At the revPBE+D3(BJ) level, In on the Si site in hexagonal Ge3Si3N8 in P-6, no. 174 (1 out of 6) (remark: doubtful) shows a cell spin magnetic moment of 0.000 μB and a largest single-site spin moment (m_max) of 0.000 μB.
According to SevenNet-0 (machine-learned potential), orthorhombic Hf2NbN3 in Immm, no. 71 has an E_f of -1.54 eV atom⁻¹.
At the PW91 level, the (001) surface of CdO in Fm-3m (20.9 Å film) (remark: doubtful) shows an electron work function of 4.85 eV.
At the HSE06@PBE level, the (001) face of rocksalt SrO (film thickness 7.7 Å) shows a theoretical energy gap of 3.77 eV. In experiments on bulk SrO (Fm-3m), the band gap is 5.7 eV.
According to PET-OMat-S (machine-learned potential), the (10-11) face of hexagonal NbFe6Ge6 in P6/mmm, no. 191 (film thickness 7.7 Å) has a surface energy σ of 1.28 J m-2.
At the r2SCAN level, the (010) face of monoclinic Ga3AlN3P in Cm, no. 8 (film thickness 8.3 Å) shows a theoretical direct band gap of 1.635 eV.
According to r2SCAN, the (110) face of tetragonal Ti2ZrCN2 in I4/mmm, no. 139 (film thickness 4.4 Å) has a surface energy σ of 1.45 J m-2.
At the PBEsol level, the (11-20) face of hexagonal HfB2 (film thickness 7.8 Å) shows a N(E) within ~0.2 eV of EF of 0.442 states/eV per atom.